DFT results

Compound; Symmetry; Case; Method; Remark; Result; observed
NbTaTi6Si8; Pmm2; -; DFT (PBE); -; volume 15.1 Å³ per atom; -
matlockite-type BaFI; -; -1.5% uniaxial strain along [110]; PET-MAD-S 1.6 (machine-learned potential); -; volume 29.2 Å³ per atom; unstrained BaFI (P4/nmm): volume 28.74 Å³/atom (diffraction)
C; -; two-dimensional crystal; DFT-LDA; -; work function 4.65 eV; -
PtCuAl5; Cm; on the lattice of NiCuAl5; DFT (PBEsol); -; density of states within about 0.2 eV of the Fermi level 0.319 states/eV per atom; -
Ba4PbO5; I4/mmm; -; SevenNet-0 (machine-learned potential); -; lowest optical phonon at the zone centre (negative if imaginary) -205.6 cm⁻¹; -
orthorhombic TlYOSe; Pmm2, orthorhombic; -; PET-MAD-S 1.6 (machine-learned potential); doubtful: it relaxed to a cell whose proportions differ from the given one's by over 8%; volume 28.5 Å³ per atom; -
hexagonal Er4Ni9In13 intermetallic; P-6m2, hexagonal; -; DFT (PBE); 4f levels left out; calculated gap between filled and empty bands at the mesh's k-points, which can be wider than the band gap (0 if under 0.1 eV) 0.00 eV; -
monoclinic GeSiN2O; Cm, monoclinic; -; DFT (PBE); -; "lattice constant a 10.27 Å; lattice constant b 3.004 Å; lattice constant c 4.818 Å; density 3.643 g/cm³; mean distance to the nearest neighbour 1.712 Å"; -